{"compound": "AgClH2O", "space_group": "Pmma", "method": "WC", "volume [Å³ per atom]": 13.4}
{"compound": "Co7NiRu2", "space_group": "P3m1", "system": "under an applied pressure of 20 GPa", "method": "PBEsol", "calculated band-gap energy [eV]": 0.00}
{"compound": "AgAuPdSn", "space_group": "Ama2", "system": "in the unit cell of AuCuPdSn", "method": "PBEsol", "density of states within about 0.2 eV of the Fermi energy [states/eV per atom]": 0.356}
{"compound": "AuGaPdPt", "space_group": "P4mm", "method": "PBEsol", "elastic constant C13 [GPa]": 177.8, "elastic constant C33 [GPa]": 230.2, "elastic constant C44 [GPa]": 68.52, "Poisson's ratio ν_H in the Hill approximation": 0.385, "polycrystalline longitudinal sound velocity [km s⁻¹]": 4.072, "speed of sound (shear waves, polycrystal) [km s⁻¹]": 1.761}
{"compound": "Pb2SiTeSe3", "space_group": "P21/m", "method": "HSE06", "calculated direct band gap [eV]": 1.632}
{"compound": "HfZrTaS6", "space_group": "R3", "system": "on the lattice of HfZrTaSe6", "method": "r²SCAN+D3(BJ)", "calculated band-gap energy [eV]": 0.00}
{"compound": "AuCu2GaSc4", "space_group": "R-3m", "method": "vdW-DF", "density of states within about 0.2 eV of the Fermi energy [states/eV per atom]": 0.795}
{"compound": "Se2Ti", "space_group": "P63mc", "system": "biaxially strained by -3% in the (0001) plane", "method": "MS1", "calculated band-gap energy [eV]": 0.00, "measured": "unstrained Se2Ti (P-3m1): band gap = 0.07 eV"}
{"compound": "SnU", "space_group": "R-3m", "method": "OFR2", "net magnetization [μB/atom]": 1.09}
{"compound": "Pd3Au3In2", "space_group": "Pmmm", "system": "-1% uniaxial strain along [001]", "method": "PBEsol", "reflectivity at 589 nm [%]": 60.91, "real refractive index (589 nm)": 2.366, "extinction coefficient k at 589 nm": 3.589, "real refractive index (193 nm)": 1.520, "extinction coefficient k at 193 nm": 1.800}
{"compound": "C6FeGe2N6", "space_group": "P-3", "method": "SOGGA11", "direction-averaged optical dielectric constant": 3.510, "directionally averaged long-wavelength refractive index": 1.874, "Δn (n_e − n_o)": -0.207}
{"compound": "Cu2Sb-type AlGeMn", "system": "uniaxial [100] strain of +1%, laterally clamped", "method": "rev-vdW-DF2+SOC", "net magnetization [μB/atom]": 0.58, "measured": "unstrained AlGeMn (Cu2Sb type, P4/nmm): saturation moment per atom = 0.567 μB"}
{"compound": "Ga2InLaPd", "space_group": "Imm2", "system": "biaxially strained by +3% in the (100) plane", "method": "SevenNet-l3i5 (machine-learned potential)", "E_strained − E_unstrained [meV/atom]": 9.496, "mean in-plane stress σ_∥ (positive = tensile) [GPa]": 2.277}
{"compound": "HfPo", "space_group": "P63/mmc", "method": "r²SCAN+rVV10", "remark": "doubtful: it includes the strain energy of another functional's geometry", "formation energy from the elements [eV/atom]": -0.05}
{"compound": "Hg5Se4Te", "space_group": "R3m", "method": "Stillinger-Weber (force field)", "elastic constant C44 [GPa]": 15.93, "Poisson's ratio ν_H in the Hill approximation": 0.343, "polycrystalline longitudinal sound velocity [km s⁻¹]": 2.945, "speed of sound (shear waves, polycrystal) [km s⁻¹]": 1.440, "Debye temperature from elastic constants [K]": 156.4}
{"compound": "Si5Sn", "space_group": "P2/c", "system": "in the unit cell of GeSi5", "method": "optB88-vdW", "calculated band-gap energy [eV]": 0.34}
{"compound": "AuCaGeNaS4", "space_group": "C2", "method": "r2SCAN", "volume [Å³ per atom]": 23.5}
{"compound": "AuCuFePt", "space_group": "I-4m2", "method": "vdW-DF2", "volume [Å³ per atom]": 16.0}
{"compound": "C4H9AsO4S", "space_group": "Pc", "method": "rVV10", "remark": "doubtful", "m_e* [mₑ]": 1.70}
{"compound": "Ge3S2Te4", "space_group": "P3m1", "system": "at 4 GPa", "method": "rev-vdW-DF2", "density of states within about 0.2 eV of the Fermi energy [states/eV per atom]": 0.596}
{"compound": "H2Np", "space_group": "Fm-3m", "method": "PBEsol", "remark": "not the ground state", "net magnetization [μB/atom]": 1.27}
{"compound": "Br2Cl2MgRb2", "space_group": "I4/mmm", "method": "LDA", "volume [Å³ per atom]": 28.0}
{"compound": "F6MnZn", "space_group": "P312", "method": "PBEsol", "formation energy from the elements [eV/atom]": -2.31}
{"compound": "Ni3Pd8Pt", "space_group": "P1", "system": "uniaxially strained by +0.8% along [100]", "method": "PBEsol", "volume [Å³ per atom]": 13.8}